- NaCl-type KI: DFT-HSE06 calculated E$_{g}$ 4.86 eV [experiment: band gap = 6.0 eV (rocksalt)]
- CdBiO$_{2}$Cl (P2$_{1}$/m): DFT-HSE06 calculated smallest direct gap 4.29 eV
- SnSr$_{2}$S$_{3}$F$_{2}$ (Pnma): DFT-r2SCAN average volume per atom 21.1 Å^3/atom [experiment: volume = 20.79 Å³/atom (diffraction)]
- marcasite CrSb$_{2}$: AM05 (remark: in its own antiferromagnetic order) magnetization M 0.00 Bohr magnetons per atom [experiment: CrSb2 (I4/mcm): saturation moment per atom = 0.4 μB (saturation moment)]